ScReC2 (R-3m, no. 166) | DFT-r2SCAN | volume 10.8 A^3/atom
Y3MgN (Pm-3m, no. 221) | r2SCAN+rVV10 | volume 23.1 A^3/atom
Mg3O (P63/mmc, no. 194) | DFT-PBE | volume 16.0 A^3/atom
CaPbBi2 (P4/mmm, no. 123) | r2SCAN+rVV10 | volume 30.1 A^3/atom
TaIr2Zn (Fm-3m, no. 225) | DFT-PBE | volume 15.3 A^3/atom
LiScC2 (Immm, no. 71) | DFT-r2SCAN | volume 11.5 A^3/atom
CsBiZr2O6 (P4/mmm, no. 123) | DFT-PBE | volume 18.7 A^3/atom
TiPN3 (Cc, no. 9) | DFT-r2SCAN | volume 13.3 A^3/atom
fergusonite LuTaO4 (C2/c, no. 15) | DFT-r2SCAN | volume 11.8 A^3/atom [measured: LuTaO4 (P2/c): volume = 11.92 Å³/atom (diffraction)]
LiScF4 (I41/a) | DFT-r2SCAN | volume 10.3 A^3/atom
KSbCl4 (P2/c, no. 13) | r2SCAN+rVV10 | volume 29.2 A^3/atom
wolframite-type NiMoO4 (P2/c, no. 13) | DFT-r2SCAN | volume 10.5 A^3/atom
Li2MgB4 (R-3m, no. 166) | DFT-r2SCAN | volume 11.0 A^3/atom
TlAg4Te4 (C2/m, no. 12) | r2SCAN+rVV10 | volume 27.6 A^3/atom
CsIF2 (P4/mmm, no. 123) | r2SCAN+rVV10 | volume 28.0 A^3/atom
SrMgHF3 (Cmc21, no. 36) | DFT-HSE06 | volume 13.2 A^3/atom